Calculated properties

ZrPtSe4 (P2/m), sheet, 1 layer
functional: PBE+D3(BJ)
remark: doubtful: the gap is so narrow that the bands may be crossed or inverted
theoretical band-gap energy: 0.12 eV

RuPdZnPb (P4mm), (110)-oriented surface, d_slab = 6.8 Å
functional: rev-vdW-DF2
theoretical band-gap energy: 0.00 eV

zinc-blende GaAs (F-43m)
functional: PBE+D3(BJ)
remark: doubtful: the gap is so narrow that the bands may be crossed or inverted
theoretical band-gap energy: 0.08 eV
experiment: band gap = 1.43 eV (sphalerite, at Γ)

Mn2AlSb (P21), (100)-oriented surface, d_slab = 14.8 Å
functional: PBE
theoretical band-gap energy: 0.00 eV

In3AlGa2P2As4 (C222)
functional: PBE
theoretical band-gap energy: 0.27 eV

wurtzite aluminum phosphide, (11-20)-oriented surface, d_slab = 7.8 Å
functional: PBE0@PBE
theoretical band-gap energy: 3.32 eV
experiment: bulk AlP (F-43m): band gap = 2.45 eV (300 K)

orthorhombic magnesium germanium nitride, (100)-oriented surface, d_slab = 5.5 Å
functional: HSE03
theoretical band-gap energy: 2.44 eV
experiment: MgGeN2 (Pna21): band gap = 4.28 eV (film, optical transmittance)

WSSe (P3m1), sheet, 4 layers thick
functional: PBE+SOC
remark: doubtful
theoretical band-gap energy: 0.00 eV
experiment: WSSe (P3m1): optical gap = 1.9 eV (film, 1 layer, 0 K, photoluminescence)

ordered Cd0.8Hg0.2S (R3m)
functional: PBEsol
theoretical band-gap energy: 0.50 eV

ZnSnO3 (C2/m)
functional: HSE06@PBE
theoretical band-gap energy: 2.35 eV
experiment: ZnSnO3 (phase not stated): band gap = 3.5 eV (1e+20 carriers per cm³)

NbMoSi3C5 (Cm)
functional: rVV10
theoretical band-gap energy: 0.00 eV

MgCuO2 (Amm2)
functional: HSEsol
theoretical band-gap energy: 0.00 eV

HfZrO4 (P212121)
functional: PBE0@PBE
theoretical band-gap energy: 6.36 eV

Hf2PS2Cl, sheet
functional: r²SCAN+rVV10
theoretical band-gap energy: 0.45 eV

ordered Ge0.1Si0.9 (Cm)
functional: HSE06@PBE
theoretical band-gap energy: 1.07 eV

Si3Ge (P-4m2)
functional: B3LYP
theoretical band-gap energy: 1.60 eV

Ta3Mn3Sn2 (P-6m2)
functional: PBE
theoretical band-gap energy: 0.00 eV

PbSnSTe (R3m)
functional: HSE06
theoretical band-gap energy: 0.33 eV

ordered Mg0.5Zn0.5O (P3m1)
functional: HSE06@PBE
theoretical band-gap energy: 3.42 eV
experiment: Mg0.5Zn0.5O (alloy): band gap = 4.5 eV (film)

ordered GaP0.4As0.6 (Cm), (010)-oriented surface, d_slab = 7.9 Å
functional: revPBE
theoretical band-gap energy: 1.15 eV
experiment: bulk GaP0.4As0.6 (alloy, F-43m): band gap = 1.91 eV (300 K)

TiTe2 (titanium ditelluride) (Fd-3m), (001)-oriented surface, d_slab = 8.1 Å
functional: PBE
theoretical band-gap energy: 0.00 eV
experiment: bulk TiTe2 (P-3m1): band gap = 0 eV (metallic, no gap)

TaP (tantalum phosphide) (I41md)
functional: HSE06
theoretical band-gap energy: 0.00 eV
experiment: band gap = 0 eV (metallic, no gap)

Al5InN6 (P31m), (10-10)-oriented surface, d_slab = 9.6 Å
functional: HSE06@PBE
theoretical band-gap energy: 3.58 eV

Zr2CO (P4/mmm), (110)-oriented surface, d_slab = 4.6 Å
functional: r2SCAN
theoretical band-gap energy: 0.00 eV

RbO3Cl (R3m)
functional: PBEsol
remark: doubtful: it relaxed to a cell whose proportions differ from the given one's by over 8%
theoretical band-gap energy: 4.63 eV

ordered Hf0.5Zr0.5C (R-3m), (11-20)-oriented surface, d_slab = 8.3 Å
functional: PBE
theoretical band-gap energy: 0.00 eV

ordered SnS0.5Se0.5 (Pmc21), sheet, 2 layers thick
functional: LDA
theoretical band-gap energy: 0.84 eV

sanmartinite (zinc tungstate), (001)-oriented surface, d_slab = 12.3 Å
functional: MS2
theoretical band-gap energy: 2.87 eV

WS2 (tungsten disulfide) (P63/mmc), sheet, 2 layers thick
functional: HSE06
theoretical band-gap energy: 1.96 eV
experiment: WS2 (2H monolayer, P63/mmc): optical gap = 2.02 eV (monolayer, film, 80 K, photoluminescence)

ilmenite magnesium metastannate, (11-20)-oriented surface, d_slab = 7.9 Å
functional: LDA
theoretical band-gap energy: 1.33 eV
experiment: MgSnO3 (phase not stated): optical gap = 3.38 eV (film, direct allowed, spray-deposited from 1:1 Mg:Sn solution, annealed at 500 C, Tauc plot)

BiSi2NbO8 (I-4m2), (100) surface, 3.4 Å film
functional: PBE0@PBE
theoretical band-gap energy: 3.80 eV

MgCd4ZnO6 (Cm)
functional: AM05
theoretical band-gap energy: 0.00 eV